DFT results

Compound & Symmetry & Case & Method & Remark & Result & experimental value \\
\hline
HgPbS$_{2}$ & P$\bar{4}$m2, #115 & - & r2SCAN meta-GGA & without LO-TO splitting & maximum zone-center phonon frequency (no LO-TO splitting) 251 1/cm & - \\
ZnAlSbTe & R3m & +2% uniaxial strain along [1-100], other dimensions held & r2SCAN meta-GGA & - & ΔE vs. the undeformed cell 3.368 meV per atom; tension-positive uniaxial stress 1.828 GPa & - \\
ordered Sr$_{0.5}$Ca$_{0.5}$PdSi & P4mm, #99 & - & DFT (PBEsol) & - & ΔE$_{f}$ -0.7 eV atom⁻¹ & - \\
NiPt$_{3}$Si$_{8}$ & Pm$\bar{3}$m, #221 & - & DFT (PBEsol) & - & bulk modulus B$_{0}$ 155 GPa & - \\
NbPtTl & F$\bar{4}$3m, #216 & - & r2SCAN meta-GGA & - & cell volume per atom 21 Å³ per atom & - \\
CaCoCu2 & R3m & - & DFT (PBEsol) & - & ΔE$_{f}$ 0.1 eV atom⁻¹ & - \\
ordered GaAs$_{0.5}$Sb$_{0.5}$ & Pmn2$_{1}$, #31 & - & TASK & - & computed lowest direct band-gap energy E$_{dir}$ 0.811 eV & GaAs0.5Sb0.5 (alloy, F-43m): band gap = 0.81 eV \\
WNi$_{4}$ & I4/m, #87 & - & DFT (PBEsol) & - & average DOS within approximately ±0.4 eV of the Fermi level 1.006 states/eV per atom & - \\
ordered W$_{0.4}$Mo$_{0.6}$N & P$\bar{6}$m2, #187 & - & r2SCAN meta-GGA & - & cell volume per atom 10 Å³ per atom & - \\
GeO$_{2}$ & Pbca, #61 & - & HSE12 & - & computed band gap 4.8 eV & GeO2 (rutile, P42/mnm): band gap = 4.68 eV (10 K, optical absorption) \\
Ta$_{5}$Rh & P4/mmm, #123 & +2% (001) biaxial strain & DFT (PBEsol) & - & average DOS within approximately ±0.2 eV of the Fermi level 0.800 states/eV per atom; ΔE vs. the undeformed cell 12.66 meV per atom; mean biaxial stress (tension positive) 5.907 GPa & - \\
Ca$_{3}$Ag & Pm$\bar{3}$m, #221 & - & PET-OMat-S (machine-learned potential) & - & cell volume per atom 33 Å³ per atom & - \\
CdRh$_{2}$Al & Fm$\bar{3}$m, #225 & lattice fixed to that of CdRh$_{2}$In & HSE06 hybrid DFT & - & average DOS within approximately ±0.2 eV of the Fermi level 0.294 states/eV per atom; mean magnitude of the group velocity on the Fermi surface 7.856 10⁵ m/s & - \\
SrCa$_{4}$CdSe$_{6}$ & C2/m, #12 & - & DFT (PBEsol) & - & ε$_{s}$ 16 & - \\
ordered Ga$_{0.75}$Al$_{0.25}$P$_{0.5}$Sb$_{0.5}$ & Cmm2, #35 & - & mBJ & - & harmonic mean of the directional hole effective masses 0.213 m_e & - \\
Ba2SrAs2 & P-3m1 & +1.5% biaxial strain in the (0001) plane & HSE06 hybrid DFT & - & computed band gap 0.9 eV & - \\
TiTaGaC & P-3m1 & +1.5% biaxial strain in the (0001) plane & r2SCAN meta-GGA & without LO-TO splitting & maximum zone-center phonon frequency (no LO-TO splitting) 664 1/cm & - \\
CsMg4PAs2 & P4/mmm & +2% biaxial strain in the (100) plane, other dimensions held & DFT-LDA & - & computed lowest direct band-gap energy E$_{dir}$ 1.215 eV & - \\
ordered Mg$_{0.2}$Zn$_{0.8}$S$_{0.6}$Te$_{0.4}$ & Cm, #8 & - & r²SCAN+D3(BJ) & doubtful: it includes the strain energy of another functional's geometry & ΔE$_{f}$ -0.9 eV atom⁻¹ & - \\
ordered Mg$_{0.25}$Cd$_{0.25}$Zn$_{0.5}$S & P3m1, #156 & - & HSE06 hybrid DFT & - & computed band gap 2.8 eV & - \\
TaRhPt & Imm2 & - & DFT (PBEsol) & - & electron-phonon resistivity at 300 K 18 micro-ohm cm & - \\
LiO & P4$_{2}$/mnm, #136 & - & DFT (PBEsol) & - & computed lowest direct band-gap energy E$_{dir}$ 3.572 eV & LiO (P63/mmc): optical gap = 3.0 eV (powder, 295 K, UV/Vis diffuse reflectance) \\
Nb2Pt & I4/mcm & +1.6% biaxial strain in the (001) plane, other dimensions held & WC & - & average DOS within approximately ±0.2 eV of the Fermi level 0.972 states/eV per atom & - \\
Ba$_{2}$SrZnS$_{4}$ & Cmmm, #65 & - & PET-OMat-S (machine-learned potential) & - & cell volume per atom 30 Å³ per atom & - \\